Calculated properties

According to HSE06, tetragonal CuZn$_2$AlS$_4$ [I$\bar{4}$2m] has a calculated direct band gap of 3.099 eV.
According to HISS, trigonal TiSnS$_4$ [P3m1] (-3% (0001) biaxial strain) has a calculated direct band gap of 1.682 eV.
According to DD-RSH-CAM, tetragonal LiBaSeH [P4/nmm] has a calculated direct band gap of 3.595 eV.
At the DD-RSH-CAM level, orthorhombic ordered Ga$_{0.25}$Al$_{0.75}$N [Amm2] (uniaxial strain ε = +2% along [100]) shows a calculated direct band gap of 5.217 eV. Experiment gives Ga0.25Al0.75N (alloy, P63mc) a band gap of 5.2 eV (film, doped, 295 K, photoluminescence).
At the HSE06 level, ordered MgS₀.₂Se₀.₂Te₀.₆ [No. 160] (uniaxially strained by +0.8% along [0001]) shows a calculated direct band gap of 2.472 eV.
At the HISS level, GaIn4P2As3 [Imm2] (+3% biaxial strain in the (001) plane) shows a calculated direct band gap of 1.002 eV, an E(ε) − E(0) of 14.34 meV/atom and an average in-plane stress (tensile positive) of 2.892 GPa.
At the HLE17 level, hexagonal diamond Si [P63/mmc] shows a calculated direct band gap of 1.750 eV. Experiment gives Si (Fd-3m) a smallest direct gap of 3.4 eV (298 K, at Γ).
At the HISS+SOC level, KTlSSe [I212121] shows a calculated direct band gap of 1.862 eV.
At the HSE12 level, monoclinic SnGe$_2$Te$_6$ [C2/c] shows a calculated direct band gap of 1.544 eV.
At the HSE06 level, rhombohedral ordered Sn$_{0.2}$Si$_{0.3}$Ge$_{0.5}$ [R3m] ([0001], [1$\bar{1}$00] shear strain component = +0.75%) shows a calculated direct band gap of 0.380 eV, an E(ε) − E(0) of 0.195 meV/atom and a shear component of the stress tensor of 0.341 GPa.
According to HSE06, orthorhombic Hf$_3$N$_4$ [Pnma] has a calculated direct band gap of 1.949 eV. When Hf3N4 (I-43d) is measured, the band gap is 1.8 eV (at an unstated temperature, by x-ray absorption and emission).
At the HSE06 level, wolframite InTaO$_4$ [P2/c] shows a calculated direct band gap of 5.489 eV.
According to r2SCAN, monoclinic ordered Ga$_{0.5}$Al$_{0.5}$N [Cm] has a calculated direct band gap of 3.474 eV.
According to evGW0@r2SCAN, tetragonal Al$_2$SnSe [I$\bar{4}$2d] (+2% (110) biaxial strain) has a calculated direct band gap of 1.630 eV.
At the PBE0-1/3 level, Sc2GaN3 [P-3m1] (+1% biaxial strain in the (0001) plane, other dimensions held) shows a calculated direct band gap of 4.612 eV.
At the DD-r2SCANH level, orthorhombic ordered Al$_{0.25}$Ga$_{0.75}$N [Pmm2] shows a calculated direct band gap of 4.168 eV. In experiments on Al0.25Ga0.75N (alloy, P63mc), the band gap is 3.95 eV (film, 106 nm, 300 K, spectroscopic ellipsometry).